DFT results

formula	symmetry	system	theory	remark	highest phonon wavenumber at q = 0 (without LO–TO splitting) [cm⁻¹]	measured
monoclinic AuI2Tl	C2/m	+0.5% axial strain in the [001] direction	r2SCAN meta-GGA	without LO-TO splitting	197	-
orthorhombic BrH2I3In2	Fmm2	-	DFT (PBEsol)	without LO-TO splitting	1168	-
AlGa3N2Sb2	P3m1	-	r2SCAN meta-GGA	without LO-TO splitting	680	-
trigonal Ba3Cu2Mg2P4	P-3m1	-	PET-MAD-S 1.6 (machine-learned potential)	without LO-TO splitting	330	-
rhombohedral Cd3HgS3Se	R3m	fixed HgZn3S3Se cell	HSE06 hybrid DFT	without LO-TO splitting	368	-
orthorhombic AuBaGaZn2	Imm2	-	DFT (PBEsol)	without LO-TO splitting	176	-
rhombohedral MgSe2	R-3m	-	PET-OMat-S (machine-learned potential)	without LO-TO splitting	266	-
trigonal Fe2Si	P-3m1	-	SevenNet-l3i5 (machine-learned potential)	without LO-TO splitting	351	-
orthorhombic Al4GaP5	Imm2	-	DFT (PBEsol)	without LO-TO splitting	447	-
tetragonal AgInTe2	I-42d	(100)-plane biaxial strain: -0.8%	MACE-MPA-0 (machine-learned potential)	without LO-TO splitting	154	unstrained AgInTe2 (I-42d): highest zone-centre phonon 168 cm⁻¹ (far-infrared reflectivity)
orthorhombic Al2AsGaInSb3	Amm2	-	DFT (PBEsol)	without LO-TO splitting	320	-
tetragonal MoNiPt2	P4/mmm	-	DFT (PBEsol)	without LO-TO splitting	192	-